Li2SbNbO6 [P4/m] / PBE / electron band mass: 0.35 mₑ
Eu3Ir4Ge4 [I-43m] / PBE+U / heat of formation: -0.6 eV atom⁻¹
BaPt5 [P6/mmm], under biaxial strain of -1.5% in the (0001) plane / PBE / density of states within about 0.2 eV of the Fermi energy: 0.655 states/eV per atom / strain-induced change in total energy: 6.360 meV/atom / half-trace of the in-plane stress tensor (compression negative): -3.350 GPa
frankdicksonite (barium difluoride) / LDA / cell volume per atom: 18 A^3/atom; vs experiment: volume = 19.86 Å³/atom (diffraction)
Sn3GeSe4 [Imma] / r2SCAN / cell volume per atom: 27 A^3/atom
SnC [P3m1], at 4.5 GPa / PBE / a-axis length: 3.554 Å / c-axis lattice parameter: 14.53 Å / crystallographic density Dx: 6.829 g/cm3 / avg. NN distance rNN: 2.176 Å / ⟨dNN⟩ (Sn site, 4-fold coordination): 2.177 Å
MoReTe4 [P-6m2] / PBE+D3(BJ) / a-axis length: 3.524 Å / c-axis lattice parameter: 13.38 Å / crystallographic density Dx: 9.145 g/cm3 / avg. NN distance rNN: 2.700 Å
SnBiSbTe4, free-standing 2D crystal / HSEsol (remark: doubtful) / VBM depth below vacuum: 5.4 eV
SiGe5P8 [Pm] / LAK (remark: doubtful: the gap is so narrow that the bands may be inverted) / electron band mass: 0.35 mₑ
Ge4SSeTe2, free-standing 2D crystal, ε_biax = +1.6% in plane / rev-vdW-DF2 / avg. NN distance rNN: 2.608 Å / z_max − z_min of the atomic positions: 8.560 Å / shortest Te–X distance (X in the first shell): 2.759 Å / first-shell Te bond distance (max.): 2.832 Å
ZnIn2HfO6 [R-3] / LDA / calculated energy band gap: 2.0 eV
GeBi2Sb2Se7 [P3m1] / LDA / cell volume per atom: 25 A^3/atom
MgCd [Fd-3m] / r2SCAN (remark: without LO-TO splitting) / highest phonon wavenumber at q = 0 (without LO–TO splitting): 226 1/cm
GaAlN2 [P3m1], under biaxial strain of +2% in the (0001) plane / PET-MAD-S 1.6 (machine-learned potential) / strain-induced change in total energy: 11.33 meV/atom / half-trace of the in-plane stress tensor (compression negative): 8.077 GPa
ScAlN2 [R-3m], +3% uniaxial strain along [11-20], other dimensions held / r2SCAN / calculated energy band gap: 1.2 eV
cubic perovskite lead metastannate / GW (G0W0 from PBE) / calculated minimum direct band gap: 3.732 eV; vs experiment: PbSnO3 (Fd-3m): band gap = 2.8 eV (powder, UV-vis diffuse reflectance)
NaCuSe [P4/nmm], uniaxially strained by -1.2% along [110] / RPBE / strain-induced change in total energy: 0.327 meV/atom / σ (uniaxial, tension positive): -0.476 GPa
Ti2AgCu3Al2 [Pm], under biaxial strain of -4.5% in the (010) plane / LDA / density of states within about 0.2 eV of the Fermi energy: 0.779 states/eV per atom / max. atomic spin moment ms: 0.000 μ_B
Ga7P4Sb3 [Cm], Cm-type order, 48% pairs of dissimilar atoms / HSE06 / calculated energy band gap: 1.0 eV
Sr2PdO3 [Immm], under biaxial strain of +0.75% in the (100) plane / HSE06@PBE / calculated minimum direct band gap: 2.140 eV
HfTi3O8 [C2/m], under biaxial strain of +2% in the (100) plane / PET-MAD-S 1.6 (machine-learned potential) / cell volume per atom: 11 A^3/atom
HfZr3S8 [Amm2] / MACE-MPA-0+D3(BJ) (machine-learned potential) / heat of formation: -1.5 eV atom⁻¹
Pt5InP [P4/mmm], under biaxial strain of +1% in the (110) plane / SCAN / density of states within about 0.2 eV of the Fermi energy: 0.213 states/eV per atom
GeSi3 [P-4m2], using the SnSi3 cell parameters / GFN1-xTB (tight binding) (remark: without LO-TO splitting) / highest phonon wavenumber at q = 0 (without LO–TO splitting): 376 1/cm; vs experiment: Si0.75Ge0.25 (diamond-type random alloy, Fd-3m): highest zone-centre phonon = 502 cm⁻¹ (film, 300 K, Raman scattering)